polar orthorhombic zirconia, (110) surface plane, 10.9 Å slab; rigid-ion Morse (force field); E_surf: 2.51 J/m² [measured: ZrO2 (monoclinic, P21/c): mean surface energy 2.9 J/m² (surface enthalpy, hydrated surface, averaged over facets, calorimetry on nanoparticles)]
WFe5Si4 [P4/mmm], (110) surface plane, 3.8 Å slab; GGA-PBEsol; ⟨d_NN⟩: 2.354 Å; z_max − z_min of the slab's atomic positions: 2.362 Å; minimum distance between any two atoms: 2.322 Å
magnesium germanium nitride [I-42d]; rMS-RPBEl; calculated energy band gap: 2.94 eV [measured: MgGeN2 (Pna21): band gap 4.28 eV (film, optical transmittance)]
RhMg2Sr [R3m], Ca incorporated on the Mg sublattice (CaMg) (site 1 of 2), 1-in-16 replacement; optPBE-vdW; substitution energy E_sub: 0.20 eV
Cu2AuLa [R3m], (11-20) surface plane, 6.4 Å slab; r²SCAN; work function: 3.45 eV
GaCuAuSc [F-43m], (110) surface plane, 8.9 Å slab; HSE; work function: 3.99 eV
Hf2MnIr [P4/mmm]; r²SCAN; cell length a: 3.197 Å; c-axis lattice parameter: 6.412 Å; ρ: 15.31 g cm⁻³; ⟨d_NN⟩: 2.748 Å; minimum distance between any two atoms: 2.724 Å
H3OBr [R3m], Cl incorporated on the O sublattice (ClO), 1-in-9 replacement; HSE06+D3(BJ); calculated largest gap near E_F: 5.262 eV; calculated energy of the lowest unoccupied state relative to the highest occupied state: 0.000 eV